First-principles data

Crystal & Symmetry & Case & measured & Method & Result \\
\hline
ZnMgO$_{2}$ & R$\bar{3}$m & -1.5% biaxial strain in the (11-20) plane & - & DFT (PBEsol) & c-axis length 14.40 angstrom; D$_{calc}$ 5.399 g/cm3; mean nearest-neighbour distance 2.081 angstrom; shortest Zn nearest-neighbour distance 2.106 angstrom; d$_{max}$ from Zn to its first coordination shell 2.138 angstrom; relative change in the (11$\bar{2}$0) interplanar spacing 1.073 % \\
Al$_{3}$NiAg & P3m1 & - & - & r2SCAN meta-GGA & basal-plane ρ$_{e}$-ph at 300 K 5.816 uOhm cm; c-axis resistivity due to electron-phonon scattering at 300 K 8.104 uOhm cm; λ$_{ep}$ 0.169; mean free path l$_{e}$ of conduction electrons at 300 K 26.08 nm \\
cristobalite-type BPO4 & I-4 & at 8 GPa & BPO4 (tetragonal, I-4): density = 2.804 g/cm³ (X-ray density, grown by chemical transport); BPO4 (tetragonal, ordered low-cristobalite superstructure, I-4) at ambient pressure: a = 4.341, c = 6.637 Å (powder X-ray diffraction) & DFT (PBEsol) & lattice parameter a 4.122 angstrom; c-axis length 6.651 angstrom; D$_{calc}$ 3.108 g/cm3; mean nearest-neighbour distance 1.470 angstrom; shortest O nearest-neighbour distance 1.457 angstrom; d$_{max}$ from O to its first coordination shell 1.535 angstrom \\
NbSiAs & P4/nmm & -1% biaxial strain in the (001) plane & - & MACE-MPA-0 (machine-learned potential) & E$_{strain}$ 3.796 meV/atom; average in-plane stress (tensile positive) -3.689 GPa \\